Calculations on Pd<sub>Ga</sub><sup>×</sup> in GaPd<sub>2</sub>Y<sub>2</sub> [P4/mbm, No. 127] (30-atom simulation cell, with respect to the elemental phases) with DFT (PBEsol) yield a defect formation energy of 0.0 eV.

With r2SCAN+D3(BJ), we obtain for the BeRbF<sub>3</sub>(001) surface [P2<sub>1</sub>2<sub>1</sub>2<sub>1</sub>, No. 19] (thickness t = 12.5 Å) a theoretical band gap of 7.5 eV.

Calculations on the Al<sub>2</sub>CuAu<sub>6</sub>(001) surface [Fmmm, No. 69] (thickness t = 12.4 Å) with DFT (PBEsol) yield a workfunction of 4.9 eV.

With hybrid DFT (HSE06), we obtain for Pd4Au3In2 [C2/m] a ΔH<sub>f</sub> of -0.5 eV atom⁻¹.

With DFT (r2SCAN), we obtain for Vac<sub>Y</sub><sup>×</sup> in Sn<sub>9</sub>Y<sub>2</sub>Mg [P4/mmm, No. 123] (24-atom simulation cell, with respect to the elemental phases) a defect formation energy of 2.1 eV.

Calculations on Vac<sub>Sr</sub><sup>×</sup> in ZnCuIrSr [R3m, No. 160] (calculated in a cell of 32 atoms) with DFT (r2SCAN) yield a density of electronic states g(E) within roughly 0.4 eV on either side of the Fermi level of 0.419 states/eV per atom.

With HSE12s, we obtain for Rh<sub>Al</sub> (site 2 of 2) in D022 Al<sub>3</sub>V (1 out of 27) a density of electronic states g(E) within roughly 0.4 eV on either side of the Fermi level of 0.352 states/eV per atom.

With DFT (r2SCAN), we obtain for the (110) surface of rock-salt ScSe [Fm-3m] (21.0 Å film) an avg. NN distance r<sub>NN</sub> of 2.688 Å, a film thickness measured between the outermost atomic centers of 19.56 Å and a minimum interatomic distance of 2.569 Å.

Calculations on InSb<sub>2</sub>Se [P-1, No. 2] with hybrid DFT (HSE06) yield a theoretical band gap of 1.2 eV.

With DFT (PBEsol), we obtain for Sc2AsPO6 [R3m] a S-wave velocity of the polycrystalline material of 2.866 km/s and a θ<sub>D</sub> from the mean sound velocity of 396.3 K.

With vdW-DF, we obtain for Si<sub>C</sub> (site 1 of 2) in ZnSrC<sub>2</sub>N<sub>4</sub> [P2<sub>1</sub>/m, No. 11] (1 out of 8) a theoretical largest E<sub>g</sub> near the Fermi energy of 2.004 eV and a theoretical gap between the highest occupied and lowest unoccupied levels of 2.004 eV.

With DFT (r2SCAN), we obtain for Ti<sub>Hf</sub> in SnCuHf [P6<sub>3</sub>mc, No. 186] (1 out of 12) a ΔE<sub>sub</sub> of 0.2 eV.

With r2SCAN+rVV10, we obtain for Sc<sub>Hf</sub> (site 2 of 2) in Hf<sub>4</sub>CaSr<sub>3</sub>O<sub>12</sub> [Pm, No. 6] (1 out of 8) a total magnetic moment per cell of 0.998 μB and a maximum site-projected spin moment of 0.129 μB.

Calculations on Ca<sub>Pt</sub><sup>×</sup> in Pt<sub>3</sub>CaB [P-6m2, No. 187] (30-atom simulation cell, with respect to the elemental phases) with DFT (r2SCAN) yield a defect formation energy of 2.1 eV.

With WC, we obtain for the (010) surface of TiAl2 [Pmmn] (9.4 Å film) a workfunction of 4.0 eV.

Calculations on baddeleyite-type TiO<sub>2</sub> [P2<sub>1</sub>/c, No. 14] with DFT (r2SCAN) yield a cell volume per atom of 10 Å^3/atom. In experiments on it, the volume is 8.68 Å³/atom (diffraction).

With HISS, we obtain for Ir<sub>Ni</sub> in NiCo<sub>3</sub>BaO<sub>8</sub> [R-3m, No. 166] (1 out of 4) (remark: doubtful) a theoretical largest E<sub>g</sub> near the Fermi energy of 1.017 eV and a theoretical gap between the highest occupied and lowest unoccupied levels of 0.830 eV.

Calculations on the (110) surface of Y4AuAl3 [P4/mmm] (7.6 Å film) with hybrid DFT (HSE06) yield a theoretical band gap of 0.0 eV.

With r2SCAN+rVV10, we obtain for Se<sub>I</sub> (site 1 of 2) in S<sub>4</sub>O<sub>15</sub>I<sub>2</sub> [P1, No. 1] (16.7% Se substitution) a total magnetic moment per cell of 1 μB.

With N12, we obtain for Sn<sub>2</sub>Si<sub>5</sub>C [Pm, No. 6] a density of electronic states g(E) within roughly 0.4 eV on either side of the Fermi level of 0.148 states/eV per atom.

With DFT (r2SCAN), we obtain for Va<sub>O</sub><sup>×</sup> in scheelite-type VYO<sub>4</sub> [I4<sub>1</sub>/a, No. 88] (calculated in a cell of 24 atoms) (remark: doubtful: differences from other cells or methods may come from unequal k-meshes, smearings or other settings) a maximum site-projected spin moment of 1.223 μB.

Calculations on Hg<sub>3</sub>CdSeS<sub>3</sub> [R3m, No. 160] with hybrid DFT (HSE06) (remark: doubtful: it includes the strain energy of another functional's geometry) yield an excess enthalpy over a mechanical mixture of P-43m CdHg<sub>3</sub>Se<sub>4</sub> and P-43m CdHg<sub>3</sub>S<sub>4</sub> of 4.347 meV atom⁻¹.

With DFT (r2SCAN), we obtain for the Pt<sub>2</sub>B(10-11) surface [P6<sub>3</sub>/mmc, No. 194] (thickness t = 4.9 Å) a surface formation energy of 1.1 J/m^2.

With hybrid DFT (HSE06), we obtain for AlGaPSb [Cm, No. 8] a conduction-band effective mass of 0.23 m₀.

With r2SCAN+rVV10, we obtain for the (010) surface of alpha-RuP4 [P21/c] (4.7 Å film) an electron affinity of 5.1 eV.

Calculations on the (100) surface of SrPd2InSi [P4/nmm] (4.3 Å film) with hybrid DFT (HSE06) yield a theoretical band gap of 0.0 eV.

With hybrid DFT (HSE06), we obtain for CdNa<sub>2</sub>STe [P3m1, No. 156] a cell length a of 4.600 Å, a cell parameter along the c axis of 7.249 Å, a crystal density of 3.975 g/cm³, an avg. NN distance r<sub>NN</sub> of 2.740 Å and a minimum interatomic distance of 2.540 Å.

With hybrid DFT (HSE06), we obtain for the (110) surface of ZrTi4Mn [C2/m] (7.8 Å film) (remark: doubtful: the cells may differ in a second way, such as a distortion that only some of them made, so their differences needn't come from the stated change) a density of electronic states g(E) within roughly 0.2 eV on either side of the Fermi level of 0.839 states/eV per atom.

Calculations on I<sub>Te</sub> (site 2 of 3) in ZnCd<sub>2</sub>Te<sub>3</sub> [Cc, No. 9] (1 out of 18) with hybrid DFT (HSE06) yield a theoretical largest E<sub>g</sub> near the Fermi energy of 1.603 eV and a theoretical gap between the highest occupied and lowest unoccupied levels of 0.000 eV.

Calculations on Ag<sub>Cu</sub> (11-fold site) in Cu<sub>4</sub>Sc<sub>2</sub>YMg [R-3m, No. 166] (1 out of 16) with BEEF-vdW yield a density of electronic states g(E) within roughly 0.4 eV on either side of the Fermi level of 0.714 states/eV per atom.

With TASK, we obtain for Sn<sub>3</sub>AlLa<sub>4</sub> [Pmm2, No. 25] a density of electronic states g(E) within roughly 0.4 eV on either side of the Fermi level of 0.684 states/eV per atom.

With DFT (r2SCAN), we obtain for the Rb<sub>2</sub>HOBr(010) surface [P2<sub>1</sub>/m, No. 11] (thickness t = 4.4 Å) an ionization potential of 4.9 eV.